Lattice constant c, by material and method

cristobalite-like GeSe2 (I-42d). Measurements give 9.691 Å (powder X-ray diffraction). Calculations give 9.611 Å with DFT-PBEsol, 10.17 Å with rVV10 and 9.931 Å with rev-vdW-DF2.

MnRhP (P-62m). In the lab it is 3.585 Å (X-ray diffraction). Calculations give 3.582 Å with DFT-r2SCAN.

Mn5B2P (I4/mcm). In the lab it is 10.49 Å (powder) and 10.475 Å (295 K, X-ray powder diffraction). Calculations give 10.28 Å with DFT-PBE.

27R-SiC. Experiment gives 68 Å (27R), 67.86 Å (27R) and 67.996 Å (27R). Calculations give 68 Å with DFT-PBEsol, 67.88 Å with DFT-HSE06 and 68.36 Å with DFT-PBE.

beta-Ta2N. Experiment gives 4.919 Å (β). Calculations give 4.932 Å with DFT-r2SCAN, 4.917 Å with DFT-PBEsol and 4.959 Å with DFT-PBE.

InGeTe3 (R-3). In the lab it is 21.206 Å (single crystal). Calculations give 21.62 Å with r²SCAN+D3(BJ) and 21.87 Å with HSE06+D3.

EuZnSi (P63/mmc). In the lab it is 8.616 Å (diffraction). Calculations give 8.152 Å with DFT-PBEsol.

delafossite EuCuO2. In the lab it is 17.07 Å (diffraction). Calculations give 17.11 Å with DFT-PBE.